Simulation summary

| Crystal | Space group | Case | Theory | Remark | Result | experiment |
|---|---|---|---|---|---|---|
| orthorhombic intermetallic LuZrNbAl | Pmm2, no. 25 | - | GGA-PBE | - | density of states within about 0.2 eV of the Fermi level 1.325 states/eV per atom; mean Fermi velocity 2.553 10⁵ m/s | - |
| wurtzite indium monoarsenide | - | - | PET-OMAD-S (machine-learned potential) | - | lowest optical phonon at the zone centre (negative if imaginary) 40.34 cm⁻¹ | - |
| PdSi2 | I4/mcm | - | GGA-PBEsol | - | bulk modulus 152 GPa | - |
| half-Heusler YNiBi | F-43m | - | GGA-PBE | - | lowest optical phonon at the zone centre (negative if imaginary) 143.1 cm⁻¹ | - |
| Mg2TiGeO6 | R3 | +1.6% biaxial strain in the (0001) plane | rigid-ion Morse (force field) | - | energy relative to the unstrained cell 6.908 meV/atom; mean in-plane stress, positive in tension 6.604 GPa | - |
| SnGe | P3m1 | on the lattice of InSn | r²SCAN | - | mean distance to the nearest neighbour 2.884 Å; mean distance from the Ge site to its 12 nearest neighbours 3.091 Å | - |
| monoclinic MoWS<sub>2</sub>Se<sub>2</sub> | Pm, no. 6 | - | HSE | - | computed smallest direct gap 1.711 eV | MoWS2Se2 (alloy, P63/mmc): optical gap 1.74 eV (nanostructure, UV-Vis absorbance) |
| rock-salt scandium(III) nitride | Fm-3m, no. 225 | -3% (001) biaxial strain, out-of-plane dimension fixed | PET-OMat-S (machine-learned potential) | without LO-TO splitting | highest zone-center phonon frequency 370 cm⁻¹ | ScN (Fm-3m): highest zone-centre phonon 340.7 cm⁻¹ (film, spectroscopic ellipsometry) |
| Y2CoGe2O8 | P1 | - | PBE+U | - | volume 12 Å³ per atom | - |
| SnGeSb<sub>4</sub>Te<sub>8</sub> | - | sheet, uniaxial ε = +1% along the shortest lattice translation | HSE03 | - | computed smallest direct gap 0.977 eV | - |
| calcite-type vanadium(III) borate | R-3c, no. 167 | +2.4% (0001) biaxial strain, out-of-plane dimension fixed | GGA-PBEsol | - | mean distance to the nearest neighbour 1.527 Å; shortest distance from O to its first shell of neighbours 1.396 Å; longest distance from O to its first shell of neighbours 1.396 Å | - |
| AlInGa2O6 | P-3m1 | - | SevenNet-l3i5 (machine-learned potential) | - | elastic constant C44 94.01 GPa; Poisson's ratio (Hill average) 0.339; longitudinal speed of sound in a polycrystal 6.937 km/s; transverse speed of sound in a polycrystal 3.424 km/s; elastic Debye temperature 514.7 K | - |
| ZnWO4 | P2/c | - | GW (G0W0@PBEsol) | - | computed band gap 4.3 eV | - |
| L10 iron platinum | - | (001) biaxial strain, ε = +0.5% | r²SCAN | - | computed band gap 0.0 eV | - |
| rhombohedral Mg<sub>2</sub>PI | R3m, no. 160 | - | SevenNet-l3i5+D3(BJ) (machine-learned potential) | - | volume 28 Å³ per atom | - |
| Rb2BaMgP2O8 | P-3m1 | - | GGA-PBEsol | - | formation energy -2.6 eV per atom | - |
| rhombohedral BiAuNCl | R3m, no. 160 | - | GGA-PBE | - | computed smallest direct gap 0.624 eV | - |
| FeNiB | Fmmm | -1% biaxial strain in the (010) plane | WC | - | net magnetic moment 0.6 μB per atom | - |
| rhombohedral lithium indate (LiInO<sub>2</sub>) | R-3m, no. 166 | - | MACE-MPA-0 (machine-learned potential) | - | volume 11 Å³ per atom | - |
| TiNbSi4 | Pmma | -3% biaxial strain in the (001) plane | PET-OMat-S (machine-learned potential) | - | volume 14 Å³ per atom | - |
| trigonal intermetallic CoAl<sub>2</sub> | P-3m1, no. 164 | pressure: 4 GPa | LDA | - | density of states within about 0.2 eV of the Fermi level 0.649 states/eV per atom; spin polarisation near the Fermi level 1.62 %; largest spin moment on one atom 0.180 μB | - |
| tetragonal K<sub>2</sub>VNbS<sub>6</sub> (potassium vanadium niobium sulfide) | P4/m, no. 83 | pressure: 6 GPa | MACE-MPA-0 (machine-learned potential) | - | volume 20 Å³ per atom | - |
| monoclinic NbMo<sub>2</sub>CrN<sub>4</sub> (niobium molybdenum chromium nitride) | P2/m, no. 10 | (100) biaxial strain, ε = +3% | AM05 | - | net magnetic moment 0.2 μB per atom | - |
| GeSnO4 | P21/m | - | GGA-PBEsol | - | formation energy -1.7 eV per atom | - |